Calculated properties

According to WC, α-scandium (+2.25% isotropic strain within the (10-10) plane) (remark: without LO-TO splitting) has a highest phonon wavenumber at q = 0 (without LO–TO splitting) of 219 cm^-1. When unstrained Sc (P63/mmc) is measured, the highest zone-centre phonon is 230.5 cm⁻¹ (inelastic neutron scattering).

According to TPSS, a sheet of PbI2 (+2% biaxial strain in its plane) (remark: without LO-TO splitting) has a highest phonon wavenumber at q = 0 (without LO–TO splitting) of 112 cm^-1.

According to rSCAN, a sheet of C (+2.4% biaxial strain in its plane) (remark: without LO-TO splitting) has a highest phonon wavenumber at q = 0 (without LO–TO splitting) of 1469 cm^-1.

At the GGA-PBEsol level, monoclinic HfGe2TiO8 in C2/m (remark: without LO-TO splitting) shows a highest phonon wavenumber at q = 0 (without LO–TO splitting) of 798 cm^-1.

According to PET-OMat-S (machine-learned potential), cubic MnPtNiIn in F-43m (remark: without LO-TO splitting) has a highest phonon wavenumber at q = 0 (without LO–TO splitting) of 182 cm^-1.

According to GGA-PBEsol, trigonal GaBNP in P3m1 (at 10 GPa) (remark: without LO-TO splitting) has a highest phonon wavenumber at q = 0 (without LO–TO splitting) of 954 cm^-1.

At the CHGNet 0.3.0 (machine-learned potential) level, rhombohedral Pd3TeO6 in R3 (remark: doubtful: it relaxed to a cell whose proportions differ from the given one's by over 8%; without LO-TO splitting) shows a highest phonon wavenumber at q = 0 (without LO–TO splitting) of 467 cm^-1.

According to MACE-MPA-0 (machine-learned potential), hexagonal K3Cl2Br in P-6m2 (remark: without LO-TO splitting) has a highest phonon wavenumber at q = 0 (without LO–TO splitting) of 189 cm^-1.

According to SevenNet-0 (machine-learned potential), trigonal Cd3ZnSe2Te2 in P3m1 ([0001] axis strained uniaxially by -4.5%) (remark: without LO-TO splitting) has a highest phonon wavenumber at q = 0 (without LO–TO splitting) of 202 cm^-1.

At the LDA level, wurtzite gallium phosphide in P6_3mc (+2% isotropic strain within the (10-10) plane) (remark: without LO-TO splitting) shows a highest phonon wavenumber at q = 0 (without LO–TO splitting) of 365 cm^-1. Experiment gives unstrained GaP (zinc blende, F-43m) a highest zone-centre phonon of 367 cm⁻¹ (Raman spectroscopy).

According to LDA, orthorhombic TiSi (titanium monosilicide) in Cmmm (remark: without LO-TO splitting) has a highest phonon wavenumber at q = 0 (without LO–TO splitting) of 369 cm^-1.

According to MACE-MPA-0 (machine-learned potential), cubic Ga4Sb3P in P-43m (same cell size and shape as In4Sb3P) (remark: without LO-TO splitting) has a highest phonon wavenumber at q = 0 (without LO–TO splitting) of 243 cm^-1.

According to SevenNet-l3i5 (machine-learned potential), GaIn3N4 in P-43m (remark: without LO-TO splitting) has a highest phonon wavenumber at q = 0 (without LO–TO splitting) of 583 cm^-1.

According to GGA-PBEsol, Heusler ZrCu2Al (remark: without LO-TO splitting) has a highest phonon wavenumber at q = 0 (without LO–TO splitting) of 264 cm^-1.

At the PET-OMat-S (machine-learned potential) level, trigonal W3Mo5N8 in P3m1 (remark: without LO-TO splitting) shows a highest phonon wavenumber at q = 0 (without LO–TO splitting) of 624 cm^-1.

According to GGA-PBEsol, cubic KInSn in F-43m (remark: without LO-TO splitting) has a highest phonon wavenumber at q = 0 (without LO–TO splitting) of 168 cm^-1.

At the SevenNet-l3i5 (machine-learned potential) level, cubic LiAg2Bi in Fm-3m (remark: without LO-TO splitting) shows a highest phonon wavenumber at q = 0 (without LO–TO splitting) of 203 cm^-1.

At the GGA-PBE level, cubic PdAu in Pm-3m (remark: without LO-TO splitting) shows a highest phonon wavenumber at q = 0 (without LO–TO splitting) of 163 cm^-1.

At the MACE-MPA-0 (machine-learned potential) level, monoclinic Mg4Zn3O7 in C2/m (C2/m chemical order, 52% hetero-pairs) (remark: without LO-TO splitting) shows a highest phonon wavenumber at q = 0 (without LO–TO splitting) of 544 cm^-1.

At the LDA level, hexagonal Y2InGaSe6 in P-6m2 (remark: without LO-TO splitting) shows a highest phonon wavenumber at q = 0 (without LO–TO splitting) of 257 cm^-1.

According to MACE-MPA-0 (machine-learned potential), orthorhombic Pb2SnTiO6 in Imm2 (remark: without LO-TO splitting) has a highest phonon wavenumber at q = 0 (without LO–TO splitting) of 721 cm^-1.

At the PET-OMat-S+D3(BJ) (machine-learned potential) level, TaNbP2 in Imm2 (remark: without LO-TO splitting) shows a highest phonon wavenumber at q = 0 (without LO–TO splitting) of 398 cm^-1.

At the PBE+D3 level, cubic ZnAlC in F-43m (remark: without LO-TO splitting) shows a highest phonon wavenumber at q = 0 (without LO–TO splitting) of 248 cm^-1.

At the GGA-PBE level, monoclinic TiSi2O6 in C2 (-0.75% isotropic strain within the (001) plane) (remark: without LO-TO splitting) shows a highest phonon wavenumber at q = 0 (without LO–TO splitting) of 1083 cm^-1.